Calculated properties

| Formula | Symmetry | Case | Theory | Remark | Result | observed |
|---|---|---|---|---|---|---|
| LuNi2B2Ge | I4/mmm | - | LDA | doubtful: it includes the strain energy of another functional's geometry | formation energy -0.14 eV per atom | - |
| BaSrTi2O6 | I4mm | +4.5% shear strain between [001] and [100] | LDA | - | mean electron effective mass 0.57 electron masses | - |
| Li4AlGa3O8 | P1 | -2.4% (001) biaxial strain | PBEsol | - | volume 10.4 Å³ per atom | - |
| CdPbP2 | P-4m2 | under an applied pressure of 2 GPa | MACE-MPA-0 (machine-learned potential) | - | volume 27.0 Å³ per atom | - |
| GeSiO4 | Cmmm | +2.4% [100] uniaxial strain | PBE | - | energy relative to the unstrained cell 6.259 meV/atom; uniaxial stress, positive in tension 9.466 GPa | - |
| ScTi3O4 | Cmmm | - | PBEsol | - | formation energy -2.62 eV per atom | - |
| Bi4AsO4I | C2/m | +0.75% [100] uniaxial strain | PBEsol | - | energy relative to the unstrained cell 0.314 meV/atom; uniaxial stress, positive in tension 0.685 GPa | - |
| alpha-quartz SiO2 | P3_221 | - | PBE+D3(BJ) | - | formation energy -2.69 eV per atom | formation enthalpy -911 kJ/mol (α quartz, 298.15 K) |
| Cs6CuAgO2 | P-6m2 | -1% biaxial strain in the (0001) plane | PBEsol | - | energy relative to the unstrained cell 0.671 meV/atom; mean in-plane stress, positive in tension -0.218 GPa | - |
| Li2BiSbF12 | P-1 | - | PBEsol | - | volume 13.2 Å³ per atom | - |
| Sc2GaAlSe6 | R3 | - | MACE-MPA-0 (machine-learned potential) | without LO-TO splitting | highest zone-center phonon frequency 280 cm⁻¹ | - |
| In3P2As | Pmn21 | - | rSCAN | doubtful: it includes the strain energy of another functional's geometry | energy relative to the Pmm2 order -0.664 meV/atom | - |
| KScTi2O6 | P4/mmm | - | PBE | - | volume 11.6 Å³ per atom | - |
| fluorite CdF2 | - | - | HSE06 | - | computed band gap 5.21 eV | band gap 8.0 eV (approximate value) |
| wurtzite InP | - | - | GFN1-xTB (tight binding) | without LO-TO splitting | highest zone-center phonon frequency 336 cm⁻¹ | InP (F-43m): highest zone-centre phonon 304 cm⁻¹ (at room temperature, by Raman scattering, on a single crystal) |
| Sc6BN7 | C2/m | - | SevenNet-0 (machine-learned potential) | - | volume 10.7 Å³ per atom | - |
| wurtzite GaSb | P6_3mc | -1.5% [11-20] uniaxial strain | r2SCAN | doubtful: the cell may not be fully relaxed | volume 28.5 Å³ per atom | - |
| Ga2AlP3 | P3m1 | - | r2SCAN | - | volume 20.6 Å³ per atom | - |
| BaFe2PbO6 | P4/mmm | keeping the SrFe2PbO6 lattice | PBE | - | density of states within about 0.2 eV of the Fermi level 0.220 states/eV per atom; spin polarisation near the Fermi level -13.16 %; largest spin moment on one atom 2.779 μB | - |
| NbNiSi | F-43m | at 3 GPa | PET-OMAD-S (machine-learned potential) | - | volume 14.5 Å³ per atom | - |
| AlGaSe3 | R32 | - | LDA | - | volume 20.6 Å³ per atom | - |
| SiSn | P6_3mc | - | SevenNet-0 (machine-learned potential) | - | energy relative to the Pmma structure -228.3 meV/atom | - |
| Ti2Nb3N5 | C2/m | -1% [100] uniaxial strain | r2SCAN | - | volume 10.2 Å³ per atom | - |
| MgCd2ZnSe4 | I-4 | - | PET-OMat-S (machine-learned potential) | - | volume 27.4 Å³ per atom | - |
| SnGeS2 | Cm | - | LDA | - | shortest distance from S to its first shell of neighbours 2.576 Å; longest distance from S to its first shell of neighbours 2.897 Å | - |
| Pb5STe4 | I4/mmm | +2% (001) biaxial strain | r2SCAN | - | hole mass (harmonic mean over directions) 0.131 m_e | - |
| wurtzite CdO | - | - | PBE | - | lowest optical phonon at the zone centre (negative if imaginary) 55.52 cm⁻¹ | - |
| Mg2ZnO3 | P-3m1 | ε = -1.5% along [0001], all other strain components zero | PBEsol | - | mean distance to the nearest neighbour 2.096 Å; shortest distance from O to its first shell of neighbours 2.086 Å; longest distance from O to its first shell of neighbours 2.127 Å | - |
| Hg3Mg3SeTe5 | P3m1 | - | PET-OMat-S (machine-learned potential) | - | volume 34.4 Å³ per atom | - |
| InGaAl2O6 | Cm | +1% biaxial strain in the (001) plane, other dimensions held | PET-MAD-S 1.6 (machine-learned potential) | - | energy relative to the unstrained cell 1.736 meV/atom; mean in-plane stress, positive in tension 2.648 GPa | - |
| Na2ZnSiO4 | Pc | +1.2% (001) biaxial strain | GLLB-SC | - | computed band gap 6.58 eV | - |
| W3Mo | R-3m | - | PBE | - | density of states within about 0.2 eV of the Fermi level 0.491 states/eV per atom; mean Fermi velocity 7.750 10⁵ m/s | - |